Relaxed structures from a DFT study of interstitial Pt in CdS (P63mc)

They can include metastable forms and reference structures, such as a clean host or a free molecule. Learned potentials proposed many of the starting structures, and made any amorphous part.

A periodic cell (Cd48PtS48), relaxed in r2SCAN+rVV10:
97
Lattice="0 0 13.4722 12.4308 7.1769 0 0 14.3539 0" pbc="T T T"
Cd 2.053 5.992 0
Cd 6.231 6.013 0
Cd 0.008 9.611 0.023
Cd 4.146 9.602 0.005
Cd 8.318 9.563 0.028
Cd 6.213 13.136 -0.001
Cd 10.398 13.141 0
S 12.177 9.687 2.4
S 2.06 12.93 2.406
Pt 0.634 0.389 2.475
S 4.404 2.545 2.5
S 10.167 5.871 2.479
S 2.061 6.019 2.543
S 6.214 6.066 2.533
S 0 9.621 2.55
S 4.142 9.615 2.543
S 6.24 13.13 2.544
S 10.399 13.149 2.539
S 8.36 16.714 2.524
S 8.308 9.547 2.555
Cd 8.141 4.704 3.406
Cd 0.037 4.815 3.444
Cd 4.16 4.922 3.395
Cd 10.337 8.22 3.384
Cd 2.067 8.432 3.36
Cd 6.211 8.444 3.384
Cd 8.341 11.934 3.355
Cd 6.344 15.502 3.385
Cd 10.427 15.534 3.377
Cd 12.302 19.223 3.374
Cd 4.188 11.981 3.451
Cd 2.583 15.828 3.71
S 4.16 4.822 5.928
S 8.264 4.771 5.934
S 2.085 8.384 5.904
S 6.22 8.402 5.924
S 10.348 8.36 5.916
S 8.303 11.975 5.902
S 10.389 15.545 5.916
S 6.253 15.551 5.923
S 12.417 19.145 5.908
S 0.02 4.789 5.961
S 4.156 11.978 5.964
S 2.184 15.611 6.14
Cd 10.343 5.971 6.741
Cd 0.019 9.577 6.745
Cd 8.294 9.592 6.749
Cd 12.412 9.555 6.724
Cd 2.049 13.145 6.74
Cd 2.09 6.011 6.779
Cd 6.229 6.023 6.771
Cd 4.144 9.569 6.769
Cd 6.249 13.165 6.777
Cd 10.363 13.162 6.767
Cd 8.331 16.735 6.77
Cd 4.297 2.482 6.874
S 2.089 6.002 9.304
S 6.229 6.013 9.3
S 10.348 5.976 9.268
S 0.021 9.573 9.275
S 4.153 9.57 9.296
S 8.296 9.589 9.279
S 12.426 9.571 9.265
S 2.075 13.148 9.275
S 6.242 13.162 9.303
S 10.368 13.165 9.294
S 8.321 16.742 9.298
S 4.224 2.442 9.377
Cd 2.103 1.214 9.99
Cd 0.014 4.786 10.09
Cd 8.283 4.783 10.108
Cd 2.081 8.394 10.142
Cd 6.237 8.401 10.132
Cd 10.357 8.367 10.08
Cd 4.158 11.967 10.099
Cd 8.31 11.963 10.143
Cd 10.396 15.555 10.131
Cd 12.421 19.143 10.079
Cd 4.163 4.845 10.169
Cd 6.273 15.537 10.161
S 2.115 1.22 12.524
S 0.02 4.768 12.615
S 8.265 4.777 12.631
S 10.342 8.354 12.599
S 4.14 11.978 12.621
S 12.404 19.146 12.601
S 4.147 4.814 12.686
S 2.074 8.395 12.669
S 6.224 8.405 12.66
S 8.307 11.958 12.67
S 6.237 15.538 12.682
S 10.391 15.545 12.655
Cd 0.023 2.334 13.375
Cd 4.138 2.39 13.43
Cd 10.347 5.981 13.438
Cd 2.038 13.204 13.374
Cd 8.318 16.747 13.462

A periodic cell (Cd48PtS48, charge +1, atomic moments summing to 0.8 μB), relaxed in r2SCAN+rVV10:
97
Lattice="0 0 13.4722 12.4308 7.1769 0 0 14.3539 0" pbc="T T T"
S 12.302 9.651 2.378
S 2.074 13.031 2.385
S 4.349 2.512 2.477
S 10.22 5.901 2.49
S 2.075 5.989 2.529
S 6.229 6.06 2.514
S 0.031 9.589 2.523
S 4.143 9.615 2.52
S 8.31 9.591 2.52
S 10.394 13.144 2.522
S 6.222 13.162 2.533
S 8.361 16.727 2.514
Pt 0.577 0.349 2.572
Cd 8.168 4.721 3.393
Cd 4.187 4.895 3.373
Cd 10.274 8.272 3.379
Cd 2.098 8.39 3.36
Cd 6.224 8.44 3.359
Cd 8.313 11.979 3.359
Cd 6.334 15.538 3.375
Cd 10.421 15.536 3.359
Cd 12.305 19.125 3.382
Cd 0.027 4.87 3.457
Cd 4.224 11.951 3.455
Cd 2.59 15.841 3.787
S 4.157 4.801 5.902
S 8.267 4.772 5.912
S 2.082 8.376 5.892
S 6.221 8.395 5.889
S 10.348 8.367 5.899
S 8.293 11.973 5.891
S 10.38 15.547 5.889
S 6.236 15.556 5.905
S 12.422 19.136 5.902
S 0.013 4.78 5.954
S 4.146 11.977 5.951
S 2.162 15.599 6.178
Cd 6.221 6.014 6.736
Cd 10.34 5.971 6.718
Cd 0.01 9.562 6.73
Cd 4.148 9.56 6.741
Cd 8.284 9.587 6.73
Cd 10.351 13.169 6.744
Cd 8.319 16.735 6.741
Cd 2.097 6 6.754
Cd 12.392 9.56 6.756
Cd 2.048 13.125 6.764
Cd 6.242 13.172 6.754
Cd 4.291 2.478 6.883
S 10.342 20.323 9.242
S 2.088 5.991 9.277
S 6.223 6.002 9.263
S 0.012 9.559 9.256
S 4.148 9.562 9.265
S 8.285 9.585 9.255
S 12.417 9.57 9.286
S 2.071 13.142 9.291
S 6.232 13.162 9.277
S 10.356 13.166 9.268
S 8.312 16.738 9.267
S 4.21 16.783 9.379
Cd 2.095 1.208 10.012
Cd 0.005 4.803 10.065
Cd 4.161 4.841 10.145
Cd 8.274 4.776 10.079
Cd 2.078 8.381 10.108
Cd 6.226 8.388 10.096
Cd 10.337 8.356 10.058
Cd 4.166 11.951 10.076
Cd 8.299 11.963 10.109
Cd 6.274 15.533 10.139
Cd 10.38 15.551 10.106
Cd 12.406 19.126 10.057
S 2.074 1.199 12.561
S 0.001 4.804 12.597
S 8.258 4.77 12.607
S 10.313 8.341 12.589
S 2.068 8.38 12.641
S 6.21 8.382 12.629
S 4.162 11.955 12.605
S 8.292 11.96 12.642
S 10.365 15.545 12.635
S 12.381 19.121 12.59
S 4.14 4.801 12.668
S 6.227 15.539 12.665
Cd 12.399 9.558 13.272
Cd 2.046 13.14 13.278
Cd 4.125 2.381 13.392
Cd 10.326 5.963 13.428
Cd 4.14 9.573 13.45
Cd 2.058 5.987 13.456
Cd 6.222 5.995 13.453
Cd 8.281 9.567 13.453
Cd 6.217 13.146 13.462
Cd 10.365 13.153 13.453
Cd 8.3 16.747 13.453
Cd 12.427 16.752 13.457

A periodic cell (Cd48PtS48, charge +3, atomic moments summing to 0.8 μB), relaxed in r2SCAN+rVV10:
97
Lattice="0 0 13.4722 12.4308 7.1769 0 0 14.3539 0" pbc="T T T"
Cd 8.379 9.482 0.059
Cd 4.017 16.66 0.061
Pt 12.416 7.348 0.899
S 10.73 6.316 2.259
S 1.672 13.496 2.251
S 2.084 6.008 2.522
S 6.215 6.066 2.502
S 4.101 9.596 2.494
S 12.421 9.589 2.494
S 6.223 13.239 2.505
S 10.35 13.18 2.521
S 8.317 16.774 2.494
S 12.423 16.776 2.513
S 4.176 2.456 2.565
S 8.239 9.635 2.564
Cd 8.032 4.686 3.449
Cd 0.004 4.913 3.406
Cd 4.157 4.85 3.388
Cd 2.038 8.391 3.375
Cd 6.179 8.436 3.407
Cd 8.278 12.027 3.395
Cd 6.238 15.611 3.406
Cd 10.375 15.564 3.373
Cd 12.424 19.097 3.445
Cd 2.14 1.363 3.497
Cd 10.27 8.544 3.502
Cd 4.417 11.849 3.459
S 0.007 4.785 5.909
S 4.17 4.76 5.907
S 8.328 4.829 5.902
S 2.083 8.384 5.886
S 6.236 8.404 5.922
S 0.004 11.948 5.939
S 8.273 11.932 5.914
S 4.114 12.005 5.91
S 6.2 15.579 5.921
S 10.354 15.558 5.886
S 2.063 1.219 5.977
S 10.375 8.395 5.98
Cd 2.111 5.99 6.697
Cd 6.208 6.007 6.727
Cd 0.004 9.532 6.737
Cd 4.145 9.579 6.721
Cd 6.239 13.184 6.724
Cd 10.335 13.165 6.699
Cd 8.293 16.755 6.714
Cd 0.004 2.424 6.821
Cd 4.143 2.397 6.832
Cd 10.397 6.006 6.791
Cd 8.294 9.567 6.839
Cd 2.041 13.184 6.787
S 2.107 5.994 9.226
S 4.171 9.549 9.246
S 10.313 13.176 9.228
S 8.253 16.723 9.241
S 6.167 5.971 9.253
S 2.078 13.143 9.328
S 6.266 13.153 9.252
S 12.428 16.689 9.265
S 10.354 20.32 9.329
S 8.356 9.506 9.378
S 12.429 9.611 9.358
S 4.069 16.692 9.37
Cd 8.23 4.759 9.995
Cd 0.003 11.891 10.022
Cd 4.208 11.941 9.996
Cd 12.422 12.065 9.976
Cd 4.119 4.759 10.102
Cd 2.101 8.366 10.075
Cd 6.222 8.351 10.092
Cd 8.303 11.926 10.106
Cd 6.195 15.537 10.093
Cd 10.325 15.551 10.082
Cd 1.989 1.156 10.188
Cd 10.44 8.33 10.194
S 8.084 4.705 12.542
S 4.322 11.884 12.546
S 12.424 12.322 12.518
S 4.049 4.685 12.645
S 6.319 8.322 12.634
S 2.12 8.461 12.613
S 8.363 11.864 12.647
S 6.079 15.498 12.634
S 10.281 15.637 12.618
S 12.418 19.09 12.59
S 1.787 1.107 12.845
S 10.616 8.281 12.848
Cd 2.24 12.871 13.261
Cd 10.163 20.04 13.277
Cd 6.076 5.951 13.442
Cd 4.255 9.519 13.43
Cd 12.409 10.115 13.434
Cd 6.333 13.125 13.444
Cd 8.141 16.695 13.433
Cd 2.144 6.101 13.469
Cd 10.273 13.277 13.471
Cd 12.417 16.682 13.456

A periodic cell (Cd24PtS24, charge +2), relaxed in r2SCAN+rVV10 with forces of up to 0.10 eV/Å left:
49
Lattice="8.2872 0 -6.7361 -4.1436 7.1769 -6.7361 4.1436 7.1769 6.7361" pbc="T T T"
Cd 2.081 8.299 -10.121
Cd 6.082 8.098 -9.888
S 4.162 4.755 -7.619
S 2.179 8.363 -7.641
S 6.225 8.363 -7.457
Cd -2.002 6.041 -6.757
Cd 2.125 5.979 -6.788
Cd 6.233 13.124 -6.771
Cd 6.208 5.924 -6.744
Cd 4.158 9.599 -6.712
S 0.224 9.47 -4.357
S 4.294 2.439 -4.252
S 2.038 5.985 -4.258
S 8.486 2.718 -4.233
S -2.076 5.918 -4.24
S 6.026 6.125 -4.243
S 8.336 9.454 -4.228
S 4.111 9.663 -4.189
S 6.325 13.151 -4.241
Cd 2.191 1.296 -3.416
Cd 0.014 4.75 -3.416
Cd 4.076 4.796 -3.376
Cd 6.176 8.486 -3.361
Cd 8.318 11.843 -3.399
Cd 4.221 12.037 -3.362
Cd 7.925 5.023 -3.171
Cd 2.275 8.253 -3.229
S 2.098 1.215 -0.893
S -0.024 4.797 -0.897
S 4.142 4.791 -0.859
S 10.429 8.347 -0.803
S 6.239 8.398 -0.845
S 4.174 11.995 -0.846
S 8.248 4.822 -0.732
S 2.135 8.318 -0.747
S 0.061 11.948 -0.732
Cd 4.217 2.372 -0.199
Cd 0.056 2.432 -0.055
Cd 8.321 9.557 -0.053
Cd 2.044 5.908 -0.015
Cd 6.147 6.029 -0.005
Cd 0.058 9.527 -0.031
Cd 4.189 9.616 -0.035
Pt 2.463 3.376 2.466
S 1.939 5.688 2.546
S 6.313 6.076 2.512
S 4.192 9.522 2.5
Cd 2.14 8.479 3.448
Cd 4.363 5.065 3.571

A periodic cell (Cd24PtS24, charge +2), relaxed in r2SCAN+rVV10:
49
Lattice="8.2872 0 -6.7361 -4.1436 7.1769 -6.7361 4.1436 7.1769 6.7361" pbc="T T T"
Cd 6.185 8.491 -10.123
S 2.069 8.388 -7.552
S 6.203 8.367 -7.609
S 4.151 4.787 -7.376
Cd -1.713 6.185 -6.888
Cd 8.273 2.429 -6.746
Cd 2.083 6.036 -6.694
Cd 6.249 6.021 -6.699
Cd 8.287 9.425 -6.725
Cd 4.158 9.521 -6.722
Cd 4.122 2.374 -6.634
Pt 8.311 12.687 -5.697
S 8.307 2.498 -4.239
S 1.975 6.008 -4.181
S 6.157 5.964 -4.189
S -2.337 6.058 -4.231
S 8.285 9.408 -4.195
S 0.024 9.553 -4.221
S 4.192 9.562 -4.206
S 6.539 13.241 -4.206
S 4.201 2.379 -4.135
Cd 4.281 11.937 -3.477
Cd 2.083 1.253 -3.409
Cd -0.067 4.766 -3.4
Cd 4.068 4.79 -3.378
Cd 8.261 4.856 -3.383
Cd 2.1 8.402 -3.368
Cd 6.322 1.296 -3.322
Cd 6.192 8.302 -3.312
Cd 8.3 11.592 -3.036
S 0.067 11.814 -0.986
S 2.08 1.327 -0.88
S -0.045 4.813 -0.891
S 10.34 8.483 -0.883
S 4.261 11.941 -0.937
S 8.212 4.735 -0.841
S 4.124 4.83 -0.843
S 2.093 8.36 -0.846
S 6.228 8.395 -0.801
Cd 10.072 6.149 -0.165
Cd 4.176 2.46 -0.023
Cd 2.034 5.971 -0.034
Cd 6.174 6.01 -0.014
Cd 4.137 9.559 -0.032
S 2.095 5.955 2.52
S 6.367 6.023 2.53
S 4.141 9.595 2.491
Cd 4.241 4.815 3.093
Cd 2.139 8.331 3.325

A periodic cell (Cd24PtS24, charge +2), relaxed in r2SCAN+rVV10:
49
Lattice="8.2872 0 -6.7361 -4.1436 7.1769 -6.7361 4.1436 7.1769 6.7361" pbc="T T T"
Cd 4.168 4.881 -10.129
S 2.041 8.347 -7.65
S 4.18 4.744 -7.613
S 6.193 8.3 -7.392
Cd 2.147 5.985 -6.782
Cd 4.067 9.545 -6.768
Cd 6.194 5.872 -6.66
Cd -0.022 9.475 -6.747
Cd 6.247 13.125 -6.722
Cd 8.299 9.493 -6.62
Pt -3.127 8.142 -5.11
S -2.126 6.112 -4.492
S 2.152 6.06 -4.255
S 4.225 9.573 -4.252
S 4.015 2.463 -4.19
S 8.048 2.546 -4.215
S 6.232 5.986 -4.158
S 0.247 9.647 -4.236
S 6.223 13.177 -4.219
S 8.279 9.649 -4.134
Cd 0.062 4.963 -3.521
Cd 6.011 1.17 -3.422
Cd 10.283 8.356 -3.395
Cd 4.204 11.925 -3.414
Cd 4.159 4.834 -3.314
Cd 8.331 4.946 -3.258
Cd 2.243 8.399 -3.307
Cd 6.241 8.384 -3.34
Cd -1.559 8.591 -2.975
S -0.019 4.868 -0.979
S 10.251 8.306 -0.868
S -0.104 11.808 -0.903
S 4.328 11.801 -0.888
S 4.129 4.692 -0.798
S 8.294 4.762 -0.775
S 2.056 8.338 -0.799
S 6.201 8.267 -0.804
S 2.003 0.931 -0.507
Cd -0.17 2.485 -0.423
Cd 2.122 12.687 -0.301
Cd 2.083 5.934 -0.035
Cd 6.194 5.894 0.049
Cd 4.157 9.452 0.031
Cd 8.213 9.553 -0.012
S 2.084 5.992 2.487
S 6.256 6.014 2.612
S 4.026 9.689 2.584
Cd 6.086 8.422 3.136
Cd 4.148 4.842 3.32

A periodic cell (Cd48PtS48), relaxed in r2SCAN+rVV10:
97
Lattice="0 0 13.4722 12.4308 7.1769 0 0 14.3539 0" pbc="T T T"
Cd 0.001 2.328 0.001
Cd 0.029 9.523 0.008
Cd 4.131 9.503 0.002
Cd 6.195 13.014 0.026
Cd 10.362 13.017 0.025
Cd 4.101 16.698 0.006
Cd 8.278 16.595 0.066
S 0.014 2.378 2.531
S 2.061 5.968 2.528
S 6.207 5.967 2.488
S 0.017 9.549 2.536
S 4.125 9.553 2.531
S 8.281 9.57 2.501
S 2.078 13.143 2.527
S 4.12 16.728 2.535
S 10.359 20.325 2.493
S 6.219 13.096 2.554
S 10.347 13.095 2.554
S 8.284 16.728 2.581
Cd 4.138 4.77 3.328
Cd 8.283 4.793 3.329
Cd 6.215 8.364 3.301
Cd 10.352 8.372 3.3
Cd 0 11.947 3.325
Cd 6.184 15.501 3.313
Cd 10.383 15.5 3.316
Cd 0.005 4.764 3.385
Cd 2.073 8.347 3.386
Cd 4.133 11.937 3.386
Cd 8.282 11.929 3.433
Cd 2.065 15.522 3.385
S 6.208 8.44 5.835
S 10.351 8.448 5.835
S 10.358 15.55 5.848
S 6.201 15.55 5.846
S 2.058 1.192 5.915
S 4.104 4.754 5.864
S 8.28 4.894 5.889
S 2.071 8.37 5.916
S 0.022 11.931 5.861
S 4.151 11.993 5.914
S 12.409 11.996 5.914
S 8.28 11.989 5.959
Cd 8.279 16.825 6.535
Cd 6.123 6.046 6.593
Cd 10.436 6.053 6.587
Cd 2.065 5.976 6.742
Cd 4.135 9.595 6.711
Cd 8.277 9.582 6.736
Cd 12.428 9.599 6.712
Cd 2.063 13.15 6.741
Cd 4.153 16.721 6.732
Cd 12.405 16.722 6.731
Cd 6.212 13.2 6.793
Cd 10.347 13.2 6.795
S 8.289 16.258 8.996
S 6.023 6.194 9.132
S 10.551 6.198 9.127
S 0.052 2.452 9.242
S 4.094 9.628 9.241
S 2.112 5.985 9.271
S 0.001 9.557 9.264
S 8.285 9.608 9.27
S 2.028 13.158 9.27
S 6.164 13.173 9.317
S 10.408 13.169 9.32
S 4.142 16.733 9.265
Cd 8.288 5.419 9.609
Cd 4.172 4.749 10.1
Cd 0.045 4.817 10.113
Cd 2.078 8.373 10.084
Cd 6.167 8.534 10.123
Cd 10.407 8.539 10.12
Cd 4.099 11.993 10.108
Cd 8.284 12.034 10.059
Cd 2.066 15.544 10.082
Cd 12.396 19.104 10.103
Cd 6.176 15.581 10.235
Cd 10.4 15.579 10.235
Pt 8.287 17.536 10.873
S 0.017 4.71 12.643
S 4.115 4.725 12.625
S 2.076 8.319 12.617
S 6.208 8.315 12.637
S 10.352 8.32 12.635
S 0.013 11.905 12.628
S 4.114 11.883 12.639
S 8.279 11.906 12.604
S 2.055 15.495 12.616
S 8.283 19.063 12.618
S 6.152 15.421 12.763
S 10.408 15.424 12.763
Cd 6.197 5.894 13.41
Cd 8.278 9.529 13.44
Cd 10.363 20.256 13.415
Cd 2.058 5.943 13.468
Cd 2.075 13.119 13.466

A periodic cell (Cd48PtS48), relaxed in r2SCAN+rVV10:
97
Lattice="0 0 13.4722 12.4308 7.1769 0 0 14.3539 0" pbc="T T T"
Cd 0.033 2.4 0.041
Cd 2.115 5.968 0.034
Cd 6.232 5.977 0.01
Cd 8.281 9.546 0.004
Cd 0.017 9.606 0.036
Cd 4.126 9.565 0.014
Cd 6.199 13.146 0.005
Cd 2.091 13.174 0.012
Cd 4.154 16.742 0.032
Cd 8.305 16.773 0.043
Cd 10.365 20.329 0.029
Cd 10.515 13.251 0.148
S 6.243 5.979 2.541
S 4.135 9.567 2.54
S 8.3 9.558 2.542
S 2.087 13.175 2.543
S 6.218 13.163 2.543
S 0.025 2.4 2.567
S 2.113 5.973 2.562
S 0.02 9.597 2.564
S 10.444 13.206 2.647
S 4.164 16.748 2.559
S 8.31 16.762 2.569
S 10.371 20.338 2.556
Cd 8.325 11.976 3.246
Cd 6.212 8.374 3.343
Cd 0.065 4.773 3.432
Cd 4.188 4.783 3.395
Cd 8.303 4.801 3.407
Cd 2.073 8.366 3.381
Cd 10.381 8.376 3.372
Cd 0.023 11.988 3.39
Cd 4.146 11.956 3.361
Cd 2.096 15.555 3.399
Cd 6.241 15.552 3.377
Cd 10.384 15.61 3.432
S 8.327 12.009 5.782
S 2.087 1.205 5.93
S 4.175 4.787 5.923
S 8.292 4.812 5.935
S 2.049 8.37 5.906
S 6.191 8.389 5.864
S 10.345 8.409 5.893
S 0 12.001 5.92
S 4.129 11.953 5.884
S 6.232 15.541 5.899
S 0.02 4.785 5.954
S 10.361 15.586 5.951
Cd 2.102 5.985 6.741
Cd 0.011 9.61 6.74
Cd 4.135 9.57 6.715
Cd 12.424 9.557 6.742
Cd 8.244 9.654 6.659
Cd 6.238 13.111 6.662
Cd 10.348 13.165 6.7
Cd 4.174 16.742 6.742
Cd 8.27 16.765 6.743
Cd 6.226 6.03 6.768
Cd 10.358 6.031 6.75
Cd 2.091 13.165 6.761
S 8.264 9.211 9.142
S 3.965 9.483 9.233
Pt 6.937 11.08 9.208
S 6.06 13.22 9.173
S 10.621 13.323 9.242
S 0.037 2.384 9.286
S 2.159 5.946 9.275
S 6.198 6.006 9.299
S 10.378 6.012 9.289
S 0.014 9.648 9.275
S 2.108 13.148 9.291
S 4.194 16.704 9.28
S 8.282 16.788 9.286
Cd 4.206 4.727 10.123
Cd 0.131 4.756 10.13
Cd 8.284 4.854 10.1
Cd 1.946 8.296 10.149
Cd 6.062 8.426 10.149
Cd 4.146 11.841 10.115
Cd 0.025 12.024 10.126
Cd 2.12 15.531 10.107
Cd 10.383 15.699 10.135
Cd 10.427 8.389 10.182
Cd 6.271 15.562 10.177
Cd 8.809 12.257 10.473
S 2.09 1.207 12.649
S 8.302 4.792 12.644
S 4.146 11.95 12.649
S 0.036 4.786 12.663
S 4.171 4.771 12.658
S 2.055 8.357 12.676
S 6.201 8.373 12.672
S 10.382 8.383 12.699
S 0.015 11.984 12.664
S 6.241 15.548 12.692
S 10.376 15.587 12.668
S 8.402 12.021 12.897

A periodic cell (Cd24PtS24), relaxed in r2SCAN+rVV10 with forces of up to 0.20 eV/Å left:
49
Lattice="8.2872 0 -6.7361 -4.1436 7.1769 -6.7361 4.1436 7.1769 6.7361" pbc="T T T"
Cd 4.172 4.814 -10.127
S 4.111 4.785 -7.604
S 2.049 8.344 -7.558
S 6.218 8.39 -7.571
Cd 2.004 5.926 -6.831
Cd 6.121 6.012 -6.766
Cd 8.283 2.301 -6.658
Cd 4.263 2.436 -6.71
Cd -0.038 9.519 -6.688
Cd 4.108 9.549 -6.742
Cd 8.274 9.555 -6.686
Cd 6.273 13.103 -6.708
S 2.025 5.976 -4.304
S 6.255 6.011 -4.252
S 4.164 2.453 -4.198
S -2.06 6.012 -4.224
S 0.018 9.584 -4.184
S 4.195 9.559 -4.218
S 8.348 9.583 -4.186
S 6.229 13.178 -4.175
S 8.293 2.412 -4.142
Cd 2.123 8.351 -3.462
Cd 6.199 1.224 -3.35
Cd 0.002 4.778 -3.435
Cd 4.115 4.906 -3.433
Cd -2.05 8.39 -3.364
Cd 6.267 8.372 -3.385
Cd 4.175 11.935 -3.365
Cd 2.125 1.247 -3.345
Cd 8.17 4.763 -3.187
S 4.608 4.588 -0.997
S -0.23 4.632 -0.9
Pt 3.623 6.636 -0.89
S 2.071 8.371 -0.938
S 6.38 8.45 -0.873
S 2.063 1.164 -0.811
S 10.393 8.312 -0.808
S 4.119 11.84 -0.839
S 0.032 11.909 -0.844
S 8.304 4.792 -0.697
Cd 4.209 9.409 -0.003
Cd 2.098 13.104 -0.025
Cd 6.287 6.135 0.125
Cd 1.51 5.823 0.318
S 4.174 9.55 2.527
S 6.247 6.012 2.628
S 1.981 5.948 2.735
Cd 4.16 4.8 3.345
Cd 2.126 8.385 3.402

A periodic cell (Cd48PtS48), relaxed in r2SCAN+rVV10:
97
Lattice="0 0 13.4722 12.4308 7.1769 0 0 14.3539 0" pbc="T T T"
Cd 6.311 6.148 0.047
Cd 12.42 9.454 0.022
Cd 8.446 9.656 0.047
Cd 2.1 13.111 0.009
Cd 6.13 13.133 0.02
Cd 10.22 13.219 0.032
Cd 10.403 20.261 0.016
Cd 4.101 16.714 0.079
Cd 12.392 16.748 0.091
Cd 1.539 5.765 0.328
S 4.144 9.555 2.528
S 2.059 13.153 2.549
S 8.265 16.738 2.531
S 4.119 2.393 2.593
S 6.234 6.006 2.569
S 12.413 9.539 2.556
S 8.307 9.59 2.571
S 6.179 13.161 2.558
S 10.316 13.166 2.563
S 12.418 16.739 2.6
S 10.354 20.311 2.553
S 1.958 5.937 2.76
Cd 4.157 4.806 3.338
Cd 10.343 8.338 3.399
Cd 2.086 8.394 3.394
Cd 6.224 8.401 3.381
Cd 4.121 11.942 3.377
Cd 8.242 11.979 3.405
Cd 2.051 15.531 3.414
Cd 6.207 15.55 3.394
Cd 10.32 15.554 3.404
Cd 8.286 19.116 3.379
Cd 12.427 19.146 3.409
Cd 12.286 11.879 3.492
S 2.051 1.191 5.937
S 4.142 4.791 5.882
S 2.064 8.392 5.924
S 6.219 8.4 5.905
S 10.339 8.355 5.926
S 4.119 11.959 5.91
S 8.249 11.979 5.933
S 6.2 15.552 5.921
S 10.328 15.56 5.931
S 8.28 19.124 5.907
S 12.416 19.146 5.934
S 12.344 11.927 5.997
Cd 2.037 5.964 6.622
Cd 4.128 2.405 6.729
Cd 6.214 5.998 6.682
Cd 4.146 9.573 6.746
Cd 8.29 9.587 6.747
Cd 12.408 16.748 6.74
Cd 10.333 5.967 6.766
Cd 12.405 9.527 6.79
Cd 2.062 13.151 6.767
Cd 6.172 13.164 6.76
Cd 10.297 13.185 6.791
Cd 8.256 16.75 6.777
S 2.008 5.971 9.157
S 6.226 6.012 9.205
S 4.124 2.435 9.251
S 4.156 9.567 9.268
S 8.299 9.593 9.27
S 12.421 9.554 9.314
S 2.071 13.156 9.297
S 6.177 13.179 9.289
S 10.325 13.183 9.312
S 12.422 16.744 9.265
S 8.259 16.752 9.306
S 10.338 20.32 9.291
Cd 4.103 4.881 10.018
Cd 2.082 8.338 10.029
Cd 2.091 1.207 10.101
Cd 8.236 4.798 10.133
Cd 6.226 8.372 10.08
Cd 10.339 8.36 10.11
Cd 4.135 11.942 10.135
Cd 8.246 11.977 10.102
Cd 12.418 11.973 10.066
Cd 6.165 15.582 10.125
Cd 10.352 15.58 10.119
Cd 12.423 19.131 10.097
S 4.564 4.603 12.483
Pt 3.592 6.67 12.566
S 10.369 8.292 12.643
S 2.048 8.42 12.557
S 6.415 8.491 12.596
S 12.161 11.825 12.608
S 0.039 11.915 12.639
S 8.217 11.999 12.637
S 2.081 15.513 12.647
S 4.128 11.86 12.665
S 6.173 15.52 12.661
S 10.344 15.585 12.662
S 8.314 19.149 12.663
Cd 4.229 9.417 13.462
Cd 8.221 16.762 13.455

A periodic cell (Cd24PtS24, charge +1, atomic moments summing to 0.8 μB), relaxed in r2SCAN+rVV10 with forces of up to 0.12 eV/Å left:
49
Lattice="8.2872 0 -6.7361 -4.1436 7.1769 -6.7361 4.1436 7.1769 6.7361" pbc="T T T"
Cd 6.154 8.389 -10.094
S 4.128 4.766 -7.639
S 2.022 8.375 -7.618
S 6.182 8.361 -7.572
Cd 2.046 5.954 -6.864
Cd 4.097 9.554 -6.786
Cd 8.247 9.561 -6.764
Cd 8.263 2.371 -6.719
Cd 6.135 5.984 -6.739
Cd -0.015 9.536 -6.712
S 4.002 2.357 -4.272
Pt 2.007 3.913 -4.259
S 2.149 6.15 -4.32
S 6.158 13.192 -4.254
S 8.235 2.416 -4.196
S -2.147 6.01 -4.235
S 6.276 5.994 -4.22
S -0.04 9.537 -4.186
S 4.161 9.534 -4.25
S 8.333 9.597 -4.233
Cd 6.184 1.201 -3.387
Cd 8.353 4.809 -3.388
Cd 6.258 8.394 -3.429
Cd 10.356 8.386 -3.359
Cd 4.159 11.909 -3.411
Cd 8.207 11.987 -3.426
Cd 2.072 8.53 -3.281
Cd -0.293 4.784 -3.205
Cd 4.365 4.806 -3.224
S 8.277 4.767 -0.863
S 6.213 8.331 -0.907
S -0.033 11.944 -0.856
S 4.115 11.931 -0.885
S 4.157 4.764 -0.751
S 2.059 8.373 -0.793
S 10.352 8.38 -0.849
S 2.048 1.157 -0.746
S -0.049 4.783 -0.74
Cd 10.335 5.972 -0.05
Cd 4.18 9.547 -0.071
Cd 8.247 9.558 -0.086
Cd 2.065 5.97 -0.036
Cd 6.244 5.984 -0.002
Cd 2.054 13.084 -0.027
S 6.211 5.871 2.514
S 2.107 6.028 2.504
S 4.293 9.489 2.475
Cd 4.111 4.754 3.353
Cd 6.232 8.143 3.517

A periodic cell (Cd24PtS24, charge +1, atomic moments summing to 0.8 μB), relaxed in r2SCAN+rVV10 with forces of up to 0.10 eV/Å left:
49
Lattice="8.2872 0 -6.7361 -4.1436 7.1769 -6.7361 4.1436 7.1769 6.7361" pbc="T T T"
Cd 4.22 4.822 -10.11
Cd 2.107 8.372 -10.074
S 5.98 8.263 -7.668
S 4.146 4.777 -7.582
S 1.994 8.339 -7.543
Cd 7.713 9.863 -7.154
Cd 4.016 9.586 -6.758
Cd 4.079 2.426 -6.689
Cd 8.278 2.367 -6.72
Cd 2.083 5.95 -6.737
Cd 6.221 5.927 -6.685
Cd -0.043 9.547 -6.685
S 4.2 2.409 -4.17
S 8.294 2.395 -4.196
S -1.984 5.942 -4.198
S 6.254 5.947 -4.17
S 2.138 5.967 -4.2
S 4.27 9.585 -4.24
S 8.365 9.567 -4.181
S 6.271 13.162 -4.169
S 0.027 9.57 -4.131
Cd 2.169 8.401 -3.605
Cd -2.087 8.333 -3.467
Cd 6.277 8.31 -3.352
Cd 4.212 11.95 -3.356
Cd 2.209 1.176 -3.266
Cd 0.085 4.799 -3.318
Cd 4.185 4.782 -3.296
Cd 8.322 4.759 -3.327
S 2.336 8.152 -1.01
S -0.067 12.188 -0.9
S 2.058 1.147 -0.752
S 4.147 4.749 -0.768
S -0.015 4.754 -0.801
S 8.256 4.797 -0.804
S 6.189 8.387 -0.822
S 10.304 8.424 -0.773
S 4.164 11.933 -0.83
Cd 6.19 6.002 0.019
Cd 2.11 13.084 0.027
Cd 2.038 5.868 0.091
Cd 10.257 6.053 0.058
Cd 4.19 9.622 0.141
Pt 1.468 8.882 0.898
S 6.314 5.997 2.547
S 2.116 5.92 2.608
S 4.287 9.564 2.663
Cd 4.251 4.817 3.308
Cd 2.263 8.282 3.51
